A 2D form of GeS in P6$_{3}$mc, hexagonal (1L) was studied in r2SCAN+rVV10 (remark: doubtful), where its IP equals 6.73 eV. In experiments on GeS (orthorhombic (GeS-type, Pnma)), the ionisation energy is 5.7 eV (photoemission).

Within LDA, a 2D form of tetragonal BiOBr (1L) is found to have an IP of 7.30 eV. As measured, BiOBr (P4/nmm) has an ionisation energy of 5.94 eV (as-prepared powder, UPS).

A (100) slab of ordered GaP$_{0.2}$Sb$_{0.8}$ in Imm2, orthorhombic (4.2 Å thick layer) was studied in LDA, where its IP equals 5.19 eV.

Within PBEsol, a (110) slab of Sr$_{2}$PtH$_{6}$ in Cmce, orthorhombic (7.7 Å thick layer) is found to have an IP of 3.82 eV.

A (100) slab of HgZn$_{2}$S$_{2}$Te in Imm2, orthorhombic (4.0 Å thick layer) was studied in r2SCAN, where its IP equals 5.89 eV.

Within r2SCAN, a (010) thin film of CaZrO$_{3}$ (slab thickness of about 10 Å, indexed in the ordered cell, Ca atoms nearest the surface replaced with Sr) is found to have an IP of 2.46 eV.

A (010) slab of ordered Ba$_{0.2}$Sr$_{0.8}$O in C2/m, monoclinic (7.3 Å thick layer) was studied in HSE06, where its IP equals 3.74 eV.

Within rVV10, a sheet of W2S3Te in P2/m (3 layers) (remark: doubtful) is found to have an IP of 4.40 eV.

The (110) surface of RaF2 in Fm-3m (4.5 Å film) was studied in HSE06, where its IP equals 7.92 eV.

Within PBEsol+D3, a (11$\bar{2}$0) slab of MgHgBeS$_{3}$ in P3m1, trigonal (7.7 Å thick layer) is found to have an IP of 5.85 eV.

A (0001) slab of AgSnCl$_{3}$ in R$\bar{3}$, rhombohedral (12.0 Å thick layer) was studied in LDA, where its IP equals 6.86 eV.

Within r2SCAN-L, a 2D form of ordered HfS$_{1.5}$Te$_{0.5}$ in C2/m, monoclinic (4 ML) is found to have an IP of 5.09 eV.

A (101) slab of Ba$_{3}$Lu$_{2}$O$_{6}$ in I4/mmm, tetragonal (4.2 Å thick layer) was studied in r2SCAN+rVV10, where its IP equals 4.23 eV.

Within r2SCAN+D4, the (101) surface of Sr3Al2O6 in I4/mmm (3.7 Å film) is found to have an IP of 5.06 eV.

The (001) surface of Y2OS2 in P21/c (6.7 Å film) was studied in GAM, where its IP equals 6.00 eV.

A (100) slab of SnSe in I4/m, tetragonal (11.4 Å thick layer) was studied in r2SCAN+rVV10, where its IP equals 5.23 eV. As measured, SnSe (orthorhombic (GeS-type, Pnma)) has an ionisation energy of 4.92 eV ((100) face, XPS secondary cut-off).

Within HSE06, a (110) thin film of NaBa$_{2}$RuO$_{6}$ (thickness ≈ 12 Å, C substituted for the outermost O) is found to have an IP of 5.98 eV.

The (110) surface of Mg3BN3 in P4/mmm (10.9 Å film) was studied in r2SCAN, where its IP equals 3.78 eV.

Within HSEsol, a (11$\bar{2}$0) slab of ScInS$_{2}$ in P6$_{3}$/mmc, hexagonal (5.5 Å thick layer) is found to have an IP of 4.69 eV.

Within HSE12s, a neutral S vacancy (next to 2 Mo and 1 W) in a sheet of WMoS2Te2 (36-atom cell) (remark: doubtful) is found to have an IP of 4.48 eV.

Within HSE06, a (100) slab of CdHg$_{4}$SSe$_{4}$ in Imm2, orthorhombic (8.6 Å thick layer) is found to have an IP of 5.93 eV.

A (110) slab of HfH$_{2}$Se$_{2}$ in C2/m, monoclinic (13.2 Å thick layer) was studied in LDA, where its IP equals 6.42 eV.

A (110) slab of Sr$_{2}$OsH$_{6}$ in Fm$\bar{3}$m, cubic (10.7 Å thick layer) was studied in r2SCAN, where its IP equals 3.80 eV.

A (100) slab of Ba$_{2}$CrO$_{3}$F in P4/nmm, tetragonal (9.8 Å thick layer) was studied in HISS, where its IP equals 4.11 eV.

Within r2SCAN+D3(BJ), a 2D form of ordered As$_{2}$S$_{1.5}$Te$_{1.5}$ (remark: doubtful) is found to have an IP of 6.02 eV.

Within HSE12+SOC, a (0001) slab of W$_{3}$Te$_{4}$ in R$\bar{3}$, rhombohedral (7.8 Å thick layer) is found to have an IP of 4.78 eV.

Within PBEsol, a (001) slab of ZnVO$_{3}$ in P$\bar{1}$, triclinic (15.0 Å thick layer) is found to have an IP of 4.73 eV.

A (110) slab of pyrite-type PbO$_{2}$ (7.6 Å thick layer) was studied in SG4, where its IP equals 6.83 eV.

A (110) slab of LiMnF$_{4}$ in P2$_{1}$/c, monoclinic (8.5 Å thick layer) was studied in r2SCAN, where its IP equals 7.01 eV.

Within LDA+U, a sheet of V2O5 in P21/c (2 layers) is found to have an IP of 8.90 eV.

A 2D form of ZrS$_{3}$ in P2$_{1}$/m, monoclinic (2 ML) was studied in HSE06+D3, where its IP equals 6.58 eV.

The (11-20) surface of Ca4N2ClI in R-3m (3.7 Å film) was studied in PBEsol, where its IP equals 3.00 eV.